First-principles data

Calculations on the (100) surface of SrZrO3 (space group Pnma) (11.8 Å film) with HSE06 yield a conduction band minimum below the vacuum level of 1.67 eV.
With LDA, we obtain for a sheet of WS2 (space group P6_3/mmc) (number of layers: 5) a conduction band minimum below the vacuum level of 4.01 eV. In the lab, WS2 (R3m) shows an electron affinity of 3.62 eV (film, 1 layer, inverse photoemission with UPS).